Computed values

PET-OMat-S (machine-learned potential) predicts that tetragonal In4Fe5Mn in P4/mmm has a bulk modulus of 84 GPa.

optB88-vdW gives tetragonal Pt2MnSb in I4/mmm a V/N of 17.3 Å3/atom.

HSE06+D3(BJ) gives AgF2 in Cmce (+1.5% biaxial strain in the (010) plane) a computed band-gap energy of 0.00 eV. Measurements on unstrained AgF2 (alpha-AgF2, Pbca) find a band gap of 2.2 eV (ceramic, spectroscopic ellipsometry).

MACE-MPA-0 (machine-learned potential) predicts that tetragonal Al2CdZr in P4/mmm (at the lattice parameters of ZrGaAl2) has a bulk modulus of 164 GPa.

HSE06 hybrid DFT gives orthorhombic Mg3CdTe4 in Pmm2 a cell length a of 4.590 angstrom, a b of 9.170 angstrom, a lattice parameter c of 6.481 angstrom, a density of 4.236 g/cm3 and an average nearest-neighbor distance of 2.801 angstrom.

DFT (PBEsol) gives hexagonal AlPtV in P6_3/mmc a V/N of 14.1 Å3/atom.

DFT (PBEsol) predicts that tetragonal MgGeS2 in P4/mmm has a G_VRH of 49.66 GPa, a modulus of elasticity (Hill average) of 122.1 GPa, a single-crystal elastic constant C11 of 140.7 GPa, a single-crystal elastic constant C12 of 61.29 GPa, a single-crystal elastic constant C13 of 23.91 GPa and a single-crystal elastic constant C33 of 176.5 GPa.

r2SCAN meta-GGA predicts that tetragonal Na2CsSbSe4 in I-42m has a single-crystal elastic constant C33 of 21.79 GPa, a single-crystal elastic constant C44 of 6.60 GPa, a ν_VRH of 0.310, a speed of sound (longitudinal, polycrystalline) of 2.802 km s⁻¹, a speed of sound (shear waves, polycrystal) of 1.470 km s⁻¹ and a Debye temperature from elastic constants of 151.2 K.

HSE06 hybrid DFT predicts that orthorhombic Pd8TaZr in Cmmm has a V/N of 15.8 Å3/atom.

r2SCAN meta-GGA predicts that tetragonal SnCo2Mg in P4/mmm has a Debye temperature from elastic constants of 440.1 K.

DFT-LDA predicts that rhombohedral BiOsCa2O6 in R-3 ((0001) biaxial strain, ε_∥ = -3%, ε_⊥ = 0) has a largest local spin magnetic moment μ_spin of 1.464 μ_B.

r2SCAN-L gives cubic SnPb7Se8 in Fm-3m (ε_biax = -0.5% in the (001) plane) a computed min. direct gap of 0.244 eV.

rVV10 predicts that monoclinic AlNF in C2/m has a density of 1.532 g/cm3, an average nearest-neighbor distance of 1.658 angstrom, a cell length a of 4.983 angstrom, a conventional unit-cell parameter β of 97.31 degrees and an average of the 5 shortest interatomic distances from the Al site of 2.645 angstrom.

HSE06 hybrid DFT predicts that orthorhombic CdMg3CsP3 in Pmm2 has a computed min. direct gap of 2.209 eV.

PET-OMat-S (machine-learned potential) predicts that tetragonal Ga2ReMnNd2 in P-4m2 has an enthalpy of formation of -0.21 eV/atom.

DFT-LDA predicts that rhombohedral selenium in R-3 (1.5 GPa) (remark: doubtful) has a directional harmonic mean hole mass ⟨1/m_h*⟩⁻¹ of 1.495 m_0. As measured, Se (trigonal, P3121) at ambient pressure has a hole mass of 1.4 m_e (density-of-states).

HSE06+D3 predicts that monoclinic sulfur in P2_1/c (3 GPa) has a V/N of 22.1 Å3/atom. When S (Fddd) at ambient pressure is measured, the volume is 25.76 Å³/atom (298 K, diffraction).

rev-vdW-DF2 predicts that NbSe2 in P63/mmc (+3% uniaxial strain along [1-100]) has an electronic density of states near the Fermi level (within about 0.4 eV) of 0.631 states/eV per atom, an E_strain of 7.342 meV atom⁻¹ and a σ (uniaxial, tension positive) of 3.557 GPa.

r2SCAN+D3(BJ) predicts that triclinic Sr10N4SeS3 in P1 (ε_biax = -3% in the (010) plane) has an effective mass of electrons of 0.33 m_0.

MACE-MPA-0 (machine-learned potential) gives tetragonal lead dioxide in I4_1/amd (ε_biax = +1% in the (100) plane) an E_strain of 1.592 meV atom⁻¹ and an average in-plane stress (tensile positive) of 1.480 GPa.

DD-RSH-CAM gives triclinic C5H10N10O2 in P-1 (0.5 GPa) a computed band-gap energy of 7.13 eV.

SevenNet-l3i5 (machine-learned potential) gives rhombohedral V2Ti2HfN5 in R3m a V/N of 9.6 Å3/atom.

SevenNet-l3i5 (machine-learned potential) predicts that tetragonal Sn2GeSiP4 in I-4 (remark: doubtful: it relaxed to a cell whose proportions differ from the given one's by over 8%) has a lowest zone-center optical phonon frequency (negative if imaginary) of -37.16 cm^-1.

DFT (PBEsol) predicts that rhombohedral manganese orthotellurate in R-3 has a real part of the complex refractive index at 193 nm of 2.025 and an extinction coefficient κ (λ = 193 nm) of 1.209.

PET-OMAD-S (machine-learned potential) gives orthorhombic magnesium sesquicarbide in Pnnm an enthalpy of formation of 0.18 eV/atom. In experiments on Mg2C3 (Pnnm), the formation enthalpy is 79.5 kJ/mol (quoted from the NIST-JANAF tables).

DFT (PBEsol) predicts that hexagonal Ta4SrO11 in P6_322 (+2% uniaxial strain parallel to [1-100]) has a directional harmonic mean hole mass ⟨1/m_h*⟩⁻¹ of 1.420 m_0, an E_strain of 0.656 meV atom⁻¹ and a σ (uniaxial, tension positive) of 1.150 GPa.

DFT (PBEsol) gives D024 Pt3Ti a V/N of 14.8 Å3/atom. When Pt3Ti (P-3m1) is measured, the volume is 14.61 Å³/atom (diffraction).

rVV10 predicts that orthorhombic C6H6N2O2 in Pna2_1 (4 GPa) (remark: doubtful: the cell may not be fully relaxed; without LO-TO splitting) has a highest optical phonon frequency at Γ of 3355 cm^-1.

HSE06 hybrid DFT gives orthorhombic Ni5Ru in Amm2 (ε_biax = +2.4% in the (010) plane) (remark: doubtful: the cells may be in different spin or electronic states, so their differences needn't come from the stated change) a net spin moment of 0.93 Bohr magnetons per atom.

HSE06 hybrid DFT gives cubic Cu6NAsBi2 in Fm-3m a computed band-gap energy of 0.00 eV.

BEEF-vdW predicts that Mo2ReSnS8 in Pm has an electronic density of states near the Fermi level (within about 0.4 eV) of 0.296 states/eV per atom.

r2SCAN meta-GGA gives rhombohedral Ni3Fe3Cu in R3m a net spin moment of 1.49 Bohr magnetons per atom.